First-principles data

tetragonal PbBiO2I (lead bismuth oxyiodide) in I4mm, No. 107
functional: r2SCAN+rVV10
calculated band gap: 2.12 eV
measured: PbBiO2I (alloy, I4/mmm): band gap = 2.2 eV (absorption edge in diffuse reflectance at ambient pressure)

rhombohedral Bi1 Ca1 O3 in R3, No. 146
functional: DFT-HSE06
calculated band gap: 2.82 eV